DFT results

When neutral antisite Si on the Ge sublattice (Si_Ge) in GeSi2 (No. 141) (supercell of 30 atoms) is calculated with DFT-r2SCAN, the average outward displacement of the defect's nearest neighbors is -0.034 Å and the largest displacement of a host atom is 0.034 Å.

We ran DFT-PBEsol on a substitutional Pt impurity at the Au site (Pt_Au) (site 1 of 3) in ScAu3O6 (No. 2) (sublattice concentration 1/9) and found that its substitution energy is -0.44 eV.

We ran r2SCAN-L on MgNi6Ga8 (No. 148) (remark: doubtful: it includes the strain energy of another functional's geometry) and found that its ΔE_f is -0.38 eV atom⁻¹.

We ran PBEsol+D3(BJ) on the (11-20) Cd3Hg2SeTe4 surface (No. 160) (slab thickness = 6.8 Å) (remark: doubtful: it includes the strain energy of another functional's geometry) and found that its surface energy per unit area is 0.49 J/m2.

When W2FeB2 (No. 127) is calculated with DFT-PBEsol, the volumetric mass density is 14.36 g/cm^3, the average nearest-neighbor distance ⟨d_NN⟩ is 2.118 Å, the length of lattice vector a is 5.711 Å, the lattice parameter c is 3.156 Å and the average distance from W to its 6 nearest neighbors is 2.319 Å. In experiments on W2FeB2 (P4/mbm), a = 5.69, c = 3.162 Å.

When a sheet of ScTaS4 (P2/m) (2 layers) is calculated with vdW-DF, the CBM depth below vacuum is 5.98 eV.

When a substitutional Se impurity at the Si site (Se_Si) in α-cristobalite silica (No. 92) (sublattice concentration 1/8) is calculated with r2SCAN-L, the calculated largest energy gap near the Fermi level is 3.967 eV and the calculated E_LUMO − E_HOMO is 3.967 eV. In the lab, undoped SiO2 (amorphous, fused silica) shows a band gap of 9.0 eV (298 K).

When the (001) potassium tribromide surface (No. 2) (slab thickness = 7.0 Å) is calculated with DFT-r2SCAN (remark: doubtful: it includes the strain energy of another functional's geometry), the surface energy per unit area is 0.09 J/m2.

We ran DFT-r2SCAN on YZr5N6 (No. 12) and found that its length of lattice vector a is 5.672 Å, its b lattice parameter is 9.809 Å and its lattice parameter c is 5.671 Å.

We ran DFT-PBEsol on the (100) Cd2SeTe surface (No. 129) (slab thickness = 6.2 Å) and found that its workfunction is 4.87 eV.

When a neutral missing Ge atom (V_Ge) (site 2 of 2) in MgRh4Ge6 (No. 121) (supercell of 33 atoms) is calculated with DFT-r2SCAN, the DOS near E_F (about ±0.4 eV) is 0.269 states/eV per atom.

When CsRb3Cd2Sn2Te8 (No. 16) is calculated with DFT-r2SCAN, the average electron effective mass is 0.38 mₑ.

When the (100) Ti5In2Bi surface (No. 139) (slab thickness = 10.4 Å) is calculated with DFT-PBEsol, the DOS near E_F (about ±0.2 eV) is 1.068 states/eV per atom.

When the (110) calcium pyroniobate surface (No. 12) (slab thickness = 10.9 Å) is calculated with DFT-r2SCAN, the calculated bandgap is 4.41 eV. Experiment gives bulk Ca2Nb2O7 (phase not stated) a band gap of 4.3 eV (powder).

When the (001) NiZnAs surface (No. 129) (slab thickness = 16.6 Å) is calculated with DFT-r2SCAN, the DOS near E_F (about ±0.2 eV) is 0.521 states/eV per atom.

We ran MACE-MPA-0 (machine-learned potential) on a neutral O vacancy (site 2 of 5) in CdSn7O8 (Pmm2) (32-atom cell, from the pure elements) (remark: doubtful: it includes the strain energy of another functional's geometry) and found that its E_f is 2.37 eV.

We ran vdW-DF-C09 on NiAuZn3 (No. 11) and found that its calculated bandgap is 0.00 eV.

We ran DFT-r2SCAN on a substitutional P impurity at the O site (P_O) (site 1 of 3) in Sr2ZnO3 (No. 62) (sublattice concentration 1/24) and found that its length of lattice vector a is 7.308 Å, its b lattice parameter is 3.528 Å, its lattice parameter c is 13.95 Å, its mean dopant–neighbour distance over the 2 closest atoms is 2.251 Å and its atomic volume change ΔΩ/Ω_0 is 2.678 %.

We ran DFT-r2SCAN on a substitutional Na impurity at the Zn site (Na_Zn) in B3 zinc oxide (sublattice concentration 1/16) and found that its length of lattice vector a is 4.569 Å, its mean dopant–neighbour distance over the 4 closest atoms is 2.186 Å and its atomic volume change ΔΩ/Ω_0 is 1.065 %.

When a substitutional Cl impurity at the O site (Cl_O) (site 3 of 3) in Y2V2O7 (No. 12) (sublattice concentration 1/21) is calculated with r2SCAN0 (remark: doubtful), the calculated largest energy gap near the Fermi level is 2.188 eV.

When BaMgO2 (P4/nmm) is calculated with DFT-PBEsol, the volume per atom is 14.9 Å3/atom.

When Rh5NiAl6 (No. 71) is calculated with DFT-PBEsol (remark: doubtful: the average over energy may be far from the value at the Fermi level itself, and can even change the other way), the DOS near E_F (about ±0.4 eV) is 0.403 states/eV per atom.

We ran DFT-PBEsol on Mg2Y3In (No. 123) and found that its single-crystal elastic constant C33 is 67.89 GPa, its single-crystal elastic constant C44 is 50.94 GPa, its Poisson's ratio (Voigt–Reuss–Hill average) is 0.262, its longitudinal sound velocity v_l (polycrystalline) is 4.428 km/s, its transverse wave speed c_T in a polycrystalline solid is 2.516 km/s and its Debye characteristic temperature from elastic data is 280.5 K.

We ran PET-OMat-S (machine-learned potential) on CdFeGe2O6 (No. 15) and found that its Debye characteristic temperature from elastic data is 380.8 K.

We ran DFT-PBEsol on Cu substituting for Fe in MnFe2Al (I4/mmm) (1 in 16) and found that its length of lattice vector a is 3.968 Å, its lattice parameter c is 5.610 Å, its mean dopant–neighbour distance over the 8 closest atoms is 2.450 Å and its atomic volume change ΔΩ/Ω_0 is 0.828 %.

We ran HISS on Ti2Ni (No. 227) and found that its DOS near E_F (about ±0.4 eV) is 0.235 states/eV per atom.

We ran DFT-r2SCAN on the (010) Ni3Cu surface (No. 12) (slab thickness = 3.7 Å) and found that its surface energy per unit area is 2.29 J/m2.

We ran DFT-HSE06 on a substitutional Ca impurity at the Hf site (Ca_Hf) in orthorhombic strontium hafnate (No. 62) (sublattice concentration 1/8) and found that its calculated largest energy gap near the Fermi level is 3.899 eV, its total spin moment m_s of the cell is 2 Bohr magnetons and its maximum site-projected spin moment is 0.575 Bohr magnetons. As measured, SrHfO3 (Pnma) has a band gap of 6.1 eV (film, spectroscopic ellipsometry).

We ran vdW-DF on the (11-20) surface of FeIr2Pd (R-3m) (5.4 Å film) and found that its total magnetic moment per atom is 0.69 μB per atom.

We ran PET-OMat-S (machine-learned potential) on VZnGa2 (No. 119) and found that its ΔE_f is -0.12 eV atom⁻¹.

We ran DFT-PBEsol on Pb2CdSn2S5 (No. 166) and found that its K_0 is 64 GPa.

When a neutral missing Rh atom (V_Rh) in MgRh4NiIn2 (No. 123) (supercell of 32 atoms) is calculated with DFT-r2SCAN, the DOS near E_F (about ±0.4 eV) is 0.496 states/eV per atom, the degree of spin polarisation around E_F is -32.74 %, the total spin moment m_s of the cell is 7.428 Bohr magnetons and the maximum site-projected spin moment is 1.128 Bohr magnetons.